DFT results

Calculations on ZrHfAlC (space group #164) (keeping the ZrNbAlC lattice) with r2SCAN yield a DOS within ~0.2 eV of E$_F$ of 0.313 states/eV per atom.
With MS0, we obtain for C40 VSi2 (space group P6222) (-1% biaxial strain in the (11-20) plane) an average volume per atom of 12 A^3/atom. When unstrained VSi2 (P6422) is measured, the volume is 12.82 Å³/atom (diffraction).
Calculations on BaAg2S2 (space group P-3m1) with WC yield a theoretical minimum direct energy gap of 0.788 eV.
With PET-OMAD-S+D3(BJ) (machine-learned potential), we obtain for BeHg$_4$S$_5$ (space group #82) a Hill shear modulus of 19.93 GPa, a Young's modulus (Voigt–Reuss–Hill average) of 54.57 GPa, a stiffness matrix element C11 of 89.00 GPa, a stiffness matrix element C12 of 55.18 GPa, a stiffness matrix element C13 of 62.35 GPa and a stiffness matrix element C33 of 87.24 GPa.
Calculations on Cu$_2$ZnGeSe$_2$Te$_2$ (space group #42) with HISS (remark: doubtful) yield a theoretical E$_{gap}$ of 0.5 eV.
Calculations on Cd$_3$SSe$_2$ (space group #9) with r2SCAN yield a formation energy of -0.8 eV/atom.
With LDA, we obtain for ordered In$_{0.5}$Al$_{0.5}$Se (space group #62) an electron effective mass of 0.25 m₀.
With r2SCAN, we obtain for CaSnWO6 (space group P312) a formation energy of -2.4 eV/atom.
Calculations on Al$_2$P (space group #12) with BEEF-vdW yield a DOS within ~0.4 eV of E$_F$ of 0.401 states/eV per atom.
Calculations on Ag$_2$ScBO$_4$ (space group #82) (shear strain of +3.6% between the [100] and [001] directions) with PBEsol yield an ε(0) of 11.
With r2SCAN, we obtain for fcc Cu (shear strain of +3.6% between the [001] and [110] directions) an electron-phonon coupling constant λ of 0.127 and an electron mean free path at room temperature of 40.25 nm. In the lab, unstrained Cu (Fm-3m) shows an electron–phonon coupling constant of 0.13 (tunnelling).
With GW (G0W0@r²SCAN), we obtain for MgGa$_2$SnN$_4$ (space group #121) a theoretical minimum direct energy gap of 2.506 eV.
With r2SCAN, we obtain for ZrAuIn (space group P63mc) a DOS within ~0.2 eV of E$_F$ of 0.262 states/eV per atom and a relative energy vs. the F$\bar{4}$3m polymorph of 76.27 meV per atom.
With LDA, we obtain for MgZn2S3 (space group P3m1) an electron effective mass of 0.18 m₀.
With HSE06+D3(BJ), we obtain for VSnPtSe$_6$ (space group #8) a DOS within ~0.2 eV of E$_F$ of 0.289 states/eV per atom, a near-E$_F$ spin polarization of 21.84 % and a max. atomic spin moment m$_s$ of 1.877 μ_B.
Calculations on ordered Cd$_{0.25}$Hg$_{0.75}$S$_{0.25}$Te$_{0.75}$ (space group #38) (under biaxial strain of -0.8% in the (001) plane) with r2SCAN yield a lattice parameter a of 4.488 Å, a b-axis lattice constant of 8.997 Å, a c-axis lattice parameter of 12.96 Å, a theoretical density of 7.163 g/cm³, an avg. NN distance r$_{NN}$ of 2.704 Å and a shortest bond length from S to its first coordination sphere of 2.620 Å.
With vdW-DF-cx, we obtain for Zr$_2$Sn$_2$PtS$_{10}$ (space group #164) an average volume per atom of 21 A^3/atom.
With HSE06, we obtain for EuGe2-type CaSi$_2$ a DOS within ~0.4 eV of E$_F$ of 0.135 states/eV per atom.
Calculations on Ir$_2$Rh (space group #71) with LDA yield a DOS within ~0.2 eV of E$_F$ of 0.943 states/eV per atom and a Fermi-surface average of v$_F$ of 5.665 10⁵ m/s.
Calculations on AgCu$_3$Al$_2$ (space group #156) with PBEsol yield a DOS within ~0.2 eV of E$_F$ of 0.310 states/eV per atom, a directionally averaged bare plasma frequency of 7.252 eV, a Drude ħω_p (ab-plane component) of 6.978 eV, an intraband plasma energy for polarisation parallel to the c axis of 7.771 eV, a direction-averaged ρλ of 9.359 10⁻¹⁶ Ω m² and a basal-plane ρλ of 9.219 10⁻¹⁶ Ω m².
With HSE06, we obtain for Na$_2$ThAs$_2$ (space group #164) (under biaxial strain of -1.2% in the (11$\bar{2}$0) plane) a strain component in the direction normal to (11$\bar{2}$0) of 0.705 %.
Calculations on ST12 Ge (under biaxial strain of +3% in the (001) plane) with GFN1-xTB (tight binding) yield an average volume per atom of 23 A^3/atom. Experiment gives unstrained Ge (P43212) a volume of 20.45 Å³/atom (diffraction).
Calculations on GaAl4N5 (space group I-4) with PBEsol yield a formation energy of -1.3 eV/atom.
With PET-MAD-S 1.6 (machine-learned potential), we obtain for VP$_2$ (space group #12) a lowest zone-centre optic mode frequency (negative when imaginary) of 215.6 cm-1.